Calculated properties

ZnRhSr2 [No. 11] by PET-OMat-S (machine-learned potential) -> volume 28.7 Å^3/atom
CuPb4Se2Te3 [No. 107] by PET-OMat-S (machine-learned potential) -> volume 30.4 Å^3/atom
MnPd8 [I4/mmm], spins alternating (101) planes by HSE06 (remark: doubtful) -> volume 15.0 Å^3/atom
SrSbO3 [No. 12] by WC -> volume 14.2 Å^3/atom
C6H5FN2S2 [No. 14] by HSE06+D3 -> volume 11.7 Å^3/atom
paramontroseite VO2, -2% uniaxial strain along [001] by PET-OMat-S (machine-learned potential) (remark: doubtful: it relaxed to a cell whose proportions differ from the given one's by over 8%) -> volume 11.2 Å^3/atom [experimental value: unstrained VO2 (Pnma): volume = 11.21 Å³/atom (diffraction)]
CuPt12Ti3 [No. 123] by SevenNet-0 (machine-learned potential) -> volume 15.3 Å^3/atom
Au3Co3Fe [No. 8], +3% uniaxial strain along [100] by r²SCAN -> volume 14.3 Å^3/atom
Bi2FeRhO8 [No. 65] by SevenNet-l3i5 (machine-learned potential) -> volume 12.9 Å^3/atom
AgCu2Sn4 [C2/m] by HSE12 -> volume 21.2 Å^3/atom
chalcopyrite-type CuPN2 by PET-OMAD-S (machine-learned potential) -> volume 9.4 Å^3/atom
Cu5WSi4 [P4/mmm] by PET-OMat-S (machine-learned potential) -> volume 13.1 Å^3/atom